Calculated properties

r2SCAN+rVV10, for the best-conducting or the mean polarisation run on K2CoPt3Te6 in P-3m1 finished: lowest plasmon resonance energy (max-conductivity or avg. polarization) = 12.30 eV
r2SCAN+rVV10 with independent particles and r2SCAN+rVV10's gap, where absorption reaches 1 per μm run on rhombohedral Ba1 Nb2 Se6 W1 in R32, no. 155 (remark: by direct transitions alone, 0.11 eV above the indirect gap) finished: optical absorption edge taken at α = 1 μm⁻¹ = 1.30 eV
r²SCAN run on cubic Cu1 Se2 in Pa-3, no. 205 finished: phonon-limited resistivity at 300 K along the most conductive direction (r2SCAN) = 54.62 micro-ohm cm, r2SCAN electrical resistivity anisotropy ratio (max/min) = 1, electron-phonon resistivity at 77 K in the Ziman approximation = 10.78 micro-ohm cm, phonon-limited (1/ρ)(dρ/dT) at T = 300 K from r2SCAN = 0.348 % per K, τ_Drude (300 K, r2SCAN) = 6.2 fs, r2SCAN plasma frequency = 3.80 eV; vs experiment: Cu1 Se2 (phase not stated): plasma energy = 5.4 eV (approximate, free-carrier part with interband transitions removed, reflectivity Drude-oscillator fit)
r²SCAN run on tetragonal Cd3 Pt1 in I4/mmm, no. 139 finished: mean atomic volume = 18.5 Å³ per atom
rev-vdW-DF2 run on orthorhombic Al1 Pd2 in Pnma, no. 62 finished: mean atomic volume = 14.5 Å³ per atom
r2SCAN+D4 run on tetragonal O2 Si1 in I-42d, no. 122 finished: theoretical density = 2.29 g/cc, formation energy ΔEcp relative to the most competing phases = 16 meV per atom; vs experiment: O2 Si1 (amorphous, fused quartz): density = 2200 kg/m³ (298 K)
r2SCAN+rVV10 run on Cs2CaCl4 in I4/mmm finished: minimum optical vibrational frequency = 41 cm-1, highest phonon frequency = 331 cm-1
r²SCAN run on AlNbO3 in P-6m2 finished: enthalpy of formation = -2.93 eV atom⁻¹
r2SCAN+rVV10 run on trigonal Br2 Cd2 O1 in P3m1, no. 156 finished: enthalpy of formation = -0.97 eV atom⁻¹
r2SCAN+D4 run on trigonal Al1 F7 Hg3 O1 in P3m1, no. 156 finished: total magnetic moment per atom = 0.00 Bohr magnetons per atom
r²SCAN run on monoclinic N3 Ti1 V1 in Cc, no. 9 finished: enthalpy of formation = -1.11 eV atom⁻¹
rev-vdW-DF2 run on trigonal Lu2 O2 S1 in P-3m1, no. 164 finished: total magnetic moment per atom = 0.00 Bohr magnetons per atom
r2SCAN+rVV10 run on rhombohedral As1 F6 K1 in R-3, no. 148 (remark: without LO-TO splitting) finished: maximum zone-center phonon frequency (no LO-TO splitting) = 682 cm-1; vs experiment: highest zone-centre phonon = 703 cm⁻¹ (powder, infrared absorption)
anisotropic Eliashberg theory in PBEsol run on cubic Ga4 Re1 in Im-3m, no. 229 finished: Tc obtained by solving the anisotropic Eliashberg equations = 3.6 K
PBEsol with the coupling to phonons run on cubic Mo3 Tc1 in Fm-3m, no. 225 finished: electronic specific heat coefficient γ = 24.90 mJ/(mol K²)
anisotropic Eliashberg theory in PBEsol, with spin-orbit coupling run on tetragonal Li1 Lu1 Tl2 in P4/mmm, no. 123 finished: anisotropic Eliashberg Tc with SOC = 0.5 K
r2SCAN, of the electrons alone, at long wavelengths run on PdSeS in P212121 finished: n_max − n_min = 1.242, optical index n = 3.650
r2SCAN, from the optical spectrum run on cubic Au1 Ca1 in Pm-3m, no. 221 finished: ωp,intra = 6.98 eV
a learned potential, quasi-harmonic to first order, on a structure that the potential relaxed and DFT didn't run on cubic Ba1 Cu4 Sb12 in Im-3, no. 204 finished: thermal expansion coefficient along the c axis at 300 K from a machine-learned potential = 13.9 10⁻⁶/K
r²SCAN run on monoclinic C4 O4 Sr1 in C2/c, no. 15 finished: theoretical density = 2.68 g/cc, formation energy ΔEcp relative to the most competing phases = 357 meV per atom, cohesive energy (E_coh) = 6.08 eV atom⁻¹
r²SCAN run on YBi3O6 in Pmn21 finished: mean atomic volume = 16.8 Å³ per atom
r²SCAN run on Mg3Ag in Fm-3m finished: enthalpy of formation = -0.08 eV atom⁻¹
r2SCAN+rVV10 run on tetragonal Ba2 Cl6 Mg1 in I4/mmm, no. 139 finished: theoretical density = 3.64 g/cc, cohesive energy (E_coh) = 4.28 eV atom⁻¹
r2SCAN+rVV10 run on orthorhombic Cr1 Rb2 Se2 in Ibam, no. 72 finished: maximum atomic magnetic moment μ_max = 3.33 Bohr magnetons, volume magnetization μ0M = 0.00 T, energy gain of the FM state over the most stable alternative spin configuration = -43 meV per magnetic atom